DFT results

Rb$_2$Sn$_2$O$_3$ [I2$_1$3] by r2SCAN → cell volume per atom 23.3 Å³ per atom; vs experiment: Rb2Sn2O3 (R-3m): volume 23.07 Å³/atom (diffraction)